formula & space group & case & theory & volume [Å³/atom] & lab value \\
\hline
monoclinic NbO$_{2}$ & C2/m, #12 & - & WC & 13.4 & NbO2 (I41/a): volume = 11.68 Å³/atom (diffraction) \\
wurtzite SiGe & P6$_{3}$mc, #186 & -0.8% biaxial strain in the (0001) plane & Tersoff (force field) & 21.0 & - \\
full-Heusler VFe$_{2}$Al & - & +1% biaxial strain in the (110) plane & DFT-PBE & 11.8 & - \\
rock-salt AgF & - & - & PET-OMat-S (machine-learned potential) & 15.8 & volume = 14.89 Å³/atom (diffraction) \\